MgZnO₂ (space group I4̄2d), (001) biaxial strain, ε = -0.75% / LAK / theoretical min. direct gap: 2.809 eV [experiment: MgZnO2 (alloy, P63mc): band gap 4.5 eV (film)]
cubic antiperovskite Sr₃SiO / DFT (r2SCAN) (remark: doubtful: the gap is so narrow that the bands may be crossed or inverted) / theoretical min. direct gap: 0.075 eV [experiment: Sr3SiO (Pnma): band gap 0.84 eV (powder, diffuse reflectance)]